Calculated properties

orthorhombic BaCaZnS$_{3}$ in Cmcm, neutral interstitial Ca, periodic cell with 36 atoms; r2SCAN+D3(BJ)-ATM (remark: doubtful); net spin moment of the cell 0.250 μB; largest spin moment on one atom 0.024 μB
Y$_{4}$PdCu$_{2}$Zn, (11$\bar{2}$0)-cut slab, ~7 Å thick ({110} of the parent cubic lattice), outermost Cu replaced by Ag; PBEsol; mean distance to the nearest neighbour 2.911 Å; height between the outermost atoms 4.989 Å; distance from a replaced site to the nearest atom of the rest of the film 2.913 Å
monoclinic Co$_{2}$PtNi$_{2}$ (001) in C2/m, d$_{slab}$ = 8.1 Å; HSE06 (remark: doubtful: the run may have ended in a false, metastable or unconverged electronic or spin state); work function 3.9 eV
monoclinic In$_{4}$Al$_{5}$GaAs$_{8}$Bi$_{2}$ in C2; HSE06; computed band gap 0.7 eV
tetragonal SrPd$_{4}$Bi$_{2}$ in P4$_{2}$/mnm; PET-OMat-S (machine-learned potential); lowest optical phonon at the zone centre (negative if imaginary) 35.20 cm⁻¹
orthorhombic La$_{2}$SnO$_{5}$ in Pbam; SCAN+rVV10; volume 13 Å³/atom
TaMo6 in R-3, (11-20) surface, 11.8 Å film; WC; work function 4.0 eV
ScZr3Cu4 in P4/mmm, (110) surface, 9.1 Å film; r2SCAN+SOC (remark: doubtful: it includes the strain energy of another functional's geometry); surface energy 1.5 J/m2
Ge2Si in Cm, neutral Ge vacancy (site 1 of 8), 72-atom cell, Ge-rich; PBEsol (remark: doubtful: a label or description may not fit the structure that was computed); formation energy 2.5 eV
filled skutterudite CaFe$_{4}$Sb$_{12}$, Si at the Sb position, 1 out of 24; r2SCAN (remark: doubtful: the cells may be in different spin or electronic states, so their differences needn't come from the stated change); spin polarisation near the Fermi level -42.40 %; net spin moment of the cell 4.44 μB; largest spin moment on one atom 1.389 μB
Sr2Pd2Bi3 in C2/m, (100) surface, 5.3 Å film; WC; density of states within about 0.2 eV of the Fermi level 0.244 states/eV per atom
MnP-type IrSi in Pnma; HSE06; density of states within about 0.2 eV of the Fermi level 0.286 states/eV per atom
orthorhombic Ga$_{4}$NAs$_{3}$ in Amm2, neutral vacancy on the N sublattice, 32-atom simulation cell, with respect to the elemental phases; r2SCAN; formation energy 1.4 eV
rhombohedral Mg$_{3}$Zn$_{4}$Se$_{7}$ in R3m; PET-OMat-S (machine-learned potential); bulk modulus 50 GPa
hexagonal Rh$_{6}$BSn$_{4}$ in P6$_{3}$/mmc, P at the B position, 1 out of 4; HSE06; density of states within about 0.4 eV of the Fermi level 0.190 states/eV per atom
tetragonal SrNbIr (100) in P4/nmm, d$_{slab}$ = 11.3 Å; LDA; computed band gap 0.0 eV
tetragonal SrAu$_{2}$ZnSn in I$\bar{4}$m2, neutral Sn on the Au site, periodic cell with 25 atoms; r2SCAN-L; density of states within about 0.4 eV of the Fermi level 0.414 states/eV per atom
tetragonal Ti$_{2}$GeO$_{6}$ in P4$_{2}$/mnm; HISS; computed smallest direct gap 3.810 eV
cubic WSTe (001) in F$\bar{4}$3m, d$_{slab}$ = 5.1 Å; HSE12s (remark: doubtful); computed smallest direct gap 0.501 eV
Heusler ZrNi2In in Fm-3m; r2SCAN; lattice constant a 6.271 Å; vs measured: a = 6.288 Å
orthorhombic Ti$_{2}$PdSiGe in Pmc2$_{1}$; PBEsol; volume 15 Å³/atom
monoclinic V$_{5}$Pd (110) in C2/m, d$_{slab}$ = 11.4 Å; rVV10; work function 4.0 eV
rhombohedral Mn$_{4}$As$_{6}$S$_{3}$ in R3m, Si at the As position (site 2 of 4), 1 out of 12; SCAN; density of states within about 0.4 eV of the Fermi level 0.437 states/eV per atom
GeO2 in Ima2, neutral O vacancy (site 2 of 3), 36-atom cell; r2SCAN; mean outward shift of the defect site's first shell of neighbours -0.276 Å; largest shift of a host atom 0.293 Å